Calculations on rhombohedral CrCsS2 (11-20) [R-3m, No. 166] (7.3 Å thick film) with DFT-LDA yield an electron affinity (EA) of 2.6 eV. With r²SCAN+rVV10, we obtain for a 2D sheet of orthorhombic MoWTe4 [Pmma, No. 51] (2-layer) an electron affinity (EA) of 3.8 eV. Calculations on a 2D sheet of rhombohedral GeSb2Te4 [R3m, No. 160] (2-layer) with HSE (remark: doubtful) yield an electron affinity (EA) of 4.2 eV. Calculations on a 2D sheet of BiSbTe3 with PBEsol+D3 yield an electron affinity (EA) of 4.4 eV. With GGA-PBE, we obtain for the (100) surface of MgZnO2 [Pmn21] (6.6 Å film) an electron affinity (EA) of 3.6 eV. Calculations on trigonal Sn2GeSeTe2 (11-20) [P3m1, No. 156] (4.3 Å thick film) with GGA-PBE yield an electron affinity (EA) of 3.8 eV. With optB86b-vdW, we obtain for a 2D sheet of rhombohedral PbSiAs2 [R3m, No. 160] (1L nanosheet) (remark: doubtful) an electron affinity (EA) of 3.7 eV. Calculations on a 2D sheet of γ-InSe [R3m, No. 160] (3-layer) with r²SCAN+rVV10 yield an electron affinity (EA) of 4.6 eV. As measured, InSe (layered, R3m) has an electron affinity of 4.45 eV (few layers). With RPBE, we obtain for orthorhombic SnSi3 (100) [Pmma, No. 51] (H-capped slab of thickness 5.9 Å) an electron affinity (EA) of 3.4 eV. Calculations on a 2D sheet of PbGe3SSe2Te with GGA-PBEsol (remark: doubtful) yield an electron affinity (EA) of 3.2 eV. With DFT-LDA, we obtain for trigonal AlScYN3 (11-20) [P3m1, No. 156] (4.7 Å thick film) an electron affinity (EA) of 3.1 eV. Calculations on monoclinic TiZrO4 (001) [P2/c, No. 13] (10.2 Å thick film) with GGA-PBEsol yield an electron affinity (EA) of 3.8 eV. With GGA-PBE, we obtain for a 2D sheet of molybdite (MoO3) (1L nanosheet) an electron affinity (EA) of 6.8 eV. Experiment gives MoO3 (Pnma) an electron affinity of 6.4 eV. Calculations on the (11-20) surface of BeSnAs2 [R3m] (6.0 Å film) with HSE yield an electron affinity (EA) of 5.3 eV. Calculations on the (11-20) surface of CdZn4Se5 [R3m] (4.0 Å film) with GGA-PBEsol yield an electron affinity (EA) of 3.5 eV. With GGA-PBEsol, we obtain for rhombohedral ZnHgTe2 (11-20) [R3m, No. 160] (4.4 Å thick film) an electron affinity (EA) of 3.6 eV. With HSEsol, we obtain for a sheet of BiSbI6 an electron affinity (EA) of 4.0 eV. Calculations on a sheet of GaSBr [Pmmn] (2 layers) with rev-vdW-DF2 yield an electron affinity (EA) of 5.2 eV. Calculations on a sheet of SnSSe [P21/m] (1 layer) with HSE06+D3(BJ) yield an electron affinity (EA) of 5.0 eV. With AM05, we obtain for M'-type TaYO4 (010) (10.8 Å thick film) an electron affinity (EA) of 3.3 eV. With GGA-PBE, we obtain for trigonal CdMgSe2 (11-20) [P3m1, No. 156] (6.5 Å thick film) an electron affinity (EA) of 3.8 eV. Calculations on orthorhombic TiGeO4 (010) [Cmmm, No. 65] (9.6 Å thick film) with GGA-PBEsol yield an electron affinity (EA) of 6.7 eV. With HSE06@PBE, we obtain for hexagonal CdS (10-10) (7.1 Å thick film) an electron affinity (EA) of 4.0 eV. Experimentally, CdS (P63mc) has an electron affinity of 4.5 eV. With HSE, we obtain for a thin (001)-oriented layer of ZrHfO4 (approximately 7 Å in thickness, {100}-oriented with respect to the parent tetragonal axes) an electron affinity (EA) of 1.7 eV.